DFT results

Calculations on HgBeZnTe3 [#156] with DFT-PBEsol (remark: doubtful) yield a static k value of 14.2.
Calculations on YZrSb [#129] with DFT-PBEsol yield a volume per atom of 24.6 Å3/atom.
With rVV10+SOC, we obtain for CuSeO3 [#2] (remark: not the ground state) a maximum atom-resolved spin moment of 0.569 μ_B and a magnitude of the largest atomic orbital magnetic moment of 0.059 μ_B. In the lab, CuSeO3 (monoclinic, P21/c) shows an ordered moment of 0.46 μB (for Cu, 1.5 K, neutron diffraction).
With DFT-PBEsol, we obtain for Na2WO4 [#121] (remark: without LO-TO splitting) an ω_max(Γ) of 923 cm^-1. Measurements on Na2WO4 (cubic spinel, Fd-3m) find a highest zone-centre phonon of 925 cm⁻¹ (powder, 300 K, Raman spectroscopy).
Calculations on Mg3ZnSi2O8 [#166] (on the lattice of Mg3ZnGe2O8) with r2SCAN+D3(BJ) yield a calculated E_g of 4.03 eV.
Calculations on Rb2K3NaF6 [C2] with DFT (LDA) yield an effective mass of electrons of 0.54 m0.
Calculations on ZrMo2O8 [#12] with r2SCAN+D3(BJ) yield a lowest zone-centre optic mode frequency (negative when imaginary) of 70.18 cm^-1.
With HISS, we obtain for MgTa2O6 [#38] (remark: doubtful) an effective mass of electrons of 1.43 m0.
Calculations on LaCuAl6 [#123] with DFT-PBEsol yield a lowest zone-centre optic mode frequency (negative when imaginary) of 77.19 cm^-1, a phonon-induced electrical resistivity parallel to the basal plane at 300 K of 19.94 uOhm cm, a phonon-limited resistivity along the c axis at 300 K of 34.27 uOhm cm, an electron-phonon interaction constant lambda of 0.283 and an electron MFP at 300 K of 10.79 nm.
With SevenNet-0 (machine-learned potential), we obtain for Y3BiO7 [#63] a shear modulus (VRH average) of 65.05 GPa, an aggregate Young's modulus Y (VRH) of 169.3 GPa, a Poisson's ratio (Voigt–Reuss–Hill average) of 0.302, a longitudinal acoustic velocity (polycrystalline average) of 6.083 km s⁻¹, a transverse acoustic velocity v_T in polycrystalline form of 3.242 km s⁻¹ and a Θ_D (elastic) of 443.9 K.
Calculations on MgCdZn2O4 [Cmmm] (+1.5% shear strain between [010] and [001]) with LDA (VWN) yield a calculated E_g of 0.90 eV.
With r2SCAN+SOC, we obtain for LaRh2Si2C [#139] a volume per atom of 16.2 Å3/atom.
Calculations on WPdNi [#63] with DFT-PBEsol yield an electronic density of states near the Fermi level (within about 0.2 eV) of 0.663 states/eV per atom, a shear modulus (VRH average) of 104.5 GPa, an aggregate Young's modulus Y (VRH) of 278.0 GPa, a Poisson's ratio (Voigt–Reuss–Hill average) of 0.330, a longitudinal acoustic velocity (polycrystalline average) of 5.328 km s⁻¹ and a transverse acoustic velocity v_T in polycrystalline form of 2.683 km s⁻¹.
Calculations on ScTeH [P-6m2] with DFT-r2SCAN yield a ρ_calc of 5.732 g/cm³, an avg. NN distance r_NN of 2.454 Å, a lattice constant a of 3.800 Å, a c-axis lattice parameter of 4.021 Å and an average nearest-neighbor distance at the 12-coordinate Te site of 2.976 Å.
Calculations on InY2AlN4 [#82] with vdW-DF3-opt2 yield a calculated E_g of 1.79 eV.
Calculations on Li4CuAsBrCl [#44] with DFT-r2SCAN yield an effective mass of electrons of 0.60 m0.
With r2SCANh, we obtain for CuHg2GaSe4 [#121] a volume per atom of 25.2 Å3/atom.
Calculations on HgSc2SeTe3 [#1] with DFT-HSE06 yield a heat of formation of -0.98 eV/atom.
With DFT-HSE06, we obtain for Li2CrOCl5 [Cm] a mean radius of the first coordination shell around the chlorine site of 2.389 Å.
With HSE03, we obtain for CuF2 [Cmce] a calculated E_g of 3.68 eV.
Calculations on Cs2PuCl6 [#164] (+0.8% biaxial strain in the (11-20) plane) with DFT-r2SCAN yield a volume per atom of 33.5 Å3/atom. In the lab, unstrained Cs2PuCl6 (P-3m1) shows a volume of 32.26 Å³/atom (diffraction).
With r2SCAN+SOC, we obtain for Rb6Te2SeS [#143] (remark: doubtful) a directional harmonic mean hole mass ⟨1/m_h*⟩⁻¹ of 2.348 m0.
Calculations on marcasite-type FeSe2 [Pnnm] (at 8 GPa) with DFT-r2SCAN (remark: without LO-TO splitting) yield an ω_max(Γ) of 348 cm^-1.
Calculations on In7Sn2 [P-31m] (+1.6% biaxial strain in the (11-20) plane, other dimensions held) with DFT-PBEsol yield a calculated E_g of 0.00 eV.